Computed values

According to PBEsol+SOC, TiLaO3 in P63/mmc, hexagonal has a calculated E_gap of 0.00 eV. When TiLaO3 (Pnma) is measured, the band gap is 0.2 eV (300 K, optical conductivity).
According to HSE12s, TaTi5 in P-62m, hexagonal (uniaxially strained by +1.2% along [0001]) has a calculated E_gap of 0.00 eV.
At the r2SCAN meta-GGA level, Ge2SnSiO8 in Pmmm (+2% uniaxial strain along [001], other dimensions held) shows a calculated E_gap of 2.12 eV.
According to HSE06 hybrid DFT, BiPtSe in Pmn21, orthorhombic has a calculated E_gap of 0.00 eV. As measured, BiPtSe (pyrite type) has a band gap of 0 eV (a metal, no gap).